{"formula": "YTiTaO6", "sg": "P-31c", "xc": "PBEsol", "V/N [A^3/atom]": 12.3}
{"formula": "C6H10O6", "sg": "C2", "case": "4 GPa", "xc": "HSE06+D3", "V/N [A^3/atom]": 7.6, "expt.": "C6H10O6 (C2) at ambient pressure: volume = 9.23 Å³/atom (296 K, diffraction)"}
{"formula": "MnFe3Ga4", "sg": "P4/mmm", "xc": "MACE-MPA-0 (machine-learned potential)", "V/N [A^3/atom]": 12.8}
{"formula": "L12-ordered CoPt3", "xc": "r2SCAN", "V/N [A^3/atom]": 14.5, "expt.": "volume = 14.06 Å³/atom (diffraction)"}
{"formula": "Au2InGaSe2Te2", "sg": "C2", "xc": "SevenNet-l3i5 (machine-learned potential)", "V/N [A^3/atom]": 30.3}
{"formula": "ST12 Ge", "xc": "HSE06", "V/N [A^3/atom]": 20.7, "expt.": "volume = 20.45 Å³/atom (diffraction)"}
{"formula": "Pt4GeTe5", "sg": "R-3m", "xc": "r2SCAN", "V/N [A^3/atom]": 22.0}
{"formula": "Nb4Pt5Pd", "sg": "P4/mmm", "xc": "r2SCAN+SOC", "V/N [A^3/atom]": 15.9}
{"formula": "Zr3TiNb2Ge4", "sg": "Amm2", "xc": "r2SCAN", "V/N [A^3/atom]": 18.0}
{"formula": "Li5BiO5", "sg": "C2/m", "xc": "r2SCAN", "V/N [A^3/atom]": 10.5, "expt.": "Li5BiO5 (Cm): volume = 10.52 Å³/atom (diffraction)"}
{"formula": "KYO2", "sg": "R-3m", "xc": "PBEsol", "V/N [A^3/atom]": 15.7}
{"formula": "tetragonal Y2Ge2O7", "xc": "r2SCAN", "V/N [A^3/atom]": 13.1, "expt.": "volume = 13.02 Å³/atom (diffraction)"}
{"formula": "ordered Hf1.5Zr1.5N", "sg": "R32", "case": "6 GPa", "xc": "PET-MAD-S 1.6 (machine-learned potential)", "V/N [A^3/atom]": 16.9}
{"formula": "YTaNi2Sn2", "sg": "R3m", "xc": "r2SCAN", "V/N [A^3/atom]": 19.4}
{"formula": "Sc4RuNi2Zn", "sg": "R-3m", "xc": "MACE-MPA-0 (machine-learned potential)", "V/N [A^3/atom]": 16.8}
{"formula": "MgSiO3", "sg": "P21/c", "case": "(100)-plane biaxial strain: +3%", "xc": "MACE-MPA-0 (machine-learned potential)", "V/N [A^3/atom]": 11.5, "expt.": "unstrained MgSiO3 (Pbca): volume = 10.41 Å³/atom (diffraction)"}
{"formula": "InGaAl2N3P", "sg": "Ima2", "xc": "PET-OMat-S (machine-learned potential)", "V/N [A^3/atom]": 14.4}
{"formula": "LiSeAsS", "sg": "Cm", "case": "(100)-plane biaxial strain: +0.5%", "xc": "HSE06", "V/N [A^3/atom]": 20.5}
{"formula": "Sr2BiNbO6", "sg": "C2/m", "xc": "r2SCAN", "V/N [A^3/atom]": 14.8}
{"formula": "CO2", "sg": "Pnma", "xc": "r2SCAN+D3(BJ)", "remark": "doubtful: two programs disagree under rVV10", "V/N [A^3/atom]": 14.0, "expt.": "CO2 (Pa-3): volume = 14.82 Å³/atom (150 K, diffraction)"}
{"formula": "Fe5Co6In", "sg": "Immm", "case": "+0.8% biaxial strain in the (001) plane", "xc": "r2SCAN", "V/N [A^3/atom]": 12.2}
{"formula": "Hf2ZrGeO8", "sg": "P-42m", "xc": "MACE-MPA-0 (machine-learned potential)", "V/N [A^3/atom]": 11.0}
{"formula": "MoP2", "sg": "Cmc21", "xc": "r2SCAN", "V/N [A^3/atom]": 14.8}
{"formula": "Ta7Co6 mu phase", "xc": "PBEsol", "V/N [A^3/atom]": 13.9}